Calculated properties

r2SCAN+U predicts that tetragonal PbCo2F8 (lead cobalt fluoride) [I-42m, no. 121] has a formation energy of -2.2 eV/atom.
r²SCAN gives LiAcTeO5 [C2/c] a formation energy of -2.3 eV/atom.
r²SCAN gives Li2ZrF6 [C2/c] a formation energy of -3.7 eV/atom.
r²SCAN gives Ag2Au6Ge [Cmmm] a formation energy of 0.0 eV/atom.
r²SCAN gives hexagonal intermetallic Ca2NbIr3 [P63/mmc, no. 194] a formation energy of -0.6 eV/atom.
r²SCAN predicts that hexagonal Ti4SnP2S [P-6m2, no. 187] has a formation energy of -1.2 eV/atom.
r2SCAN+U+rVV10 predicts that monoclinic NaPbMnCl6 (sodium lead manganese chloride) [C2, no. 5] has a formation energy of -1.4 eV/atom.
r2SCAN+rVV10 gives monoclinic Tl3AgU2S6 (thallium silver uranium sulfide) [C2/m, no. 12] a formation energy of -1.1 eV/atom.
r2SCAN+U gives orthorhombic SmNiO3 (samarium nickelate) [Pnma, no. 62] a formation energy of -2.5 eV/atom.
r²SCAN predicts that monoclinic Na4PbPd3O8 (sodium lead palladium oxide) [C2/m, no. 12] has a formation energy of -1.1 eV/atom.
r²SCAN predicts that monoclinic Na3Cr2SbS6 [C2/m, no. 12] has a formation energy of -1.1 eV/atom.
Experiment gives HfPt (Cmcm) a formation enthalpy of -226 kJ/mol (experimental value quoted from Gachon et al.). r²SCAN gives B33 HfPt [Cmcm, no. 63] a formation energy of -1.2 eV/atom.